Simulation summary

r2SCAN+rVV10 gives Ba2CaSe3 [P-3m1] (remark: without LO-TO splitting) a highest Γ-point phonon frequency of 218 cm-1.

r2SCAN+U predicts that triclinic SrMo2P3O12 [P-1] (remark: without LO-TO splitting) has a highest Γ-point phonon frequency of 1192 cm-1.

r2SCAN gives orthorhombic WCaSr2O6 [Pmmn] (remark: has imaginary modes; without LO-TO splitting) a highest Γ-point phonon frequency of 874 cm-1. Experiment gives WCaSr2O6 (P21/c) a highest zone-centre phonon of 818 cm⁻¹ (powder, Raman).

r2SCAN gives epsilon-diiron nitride (remark: without LO-TO splitting) a highest Γ-point phonon frequency of 600 cm-1.

r2SCAN gives trigonal GaAgBaF6 [P312] (remark: has imaginary modes; without LO-TO splitting) a highest Γ-point phonon frequency of 529 cm-1.

r2SCAN+rVV10 predicts that rhombohedral SrCs4I6 [R-3c] (remark: without LO-TO splitting) has a highest Γ-point phonon frequency of 131 cm-1.

r2SCAN+rVV10 gives orthorhombic C4H3KO4 [Pbcm] (remark: has imaginary modes; without LO-TO splitting) a highest Γ-point phonon frequency of 3179 cm-1.

r2SCAN gives monoclinic ZnSrF5 [C2/c] (remark: has imaginary modes; without LO-TO splitting) a highest Γ-point phonon frequency of 584 cm-1.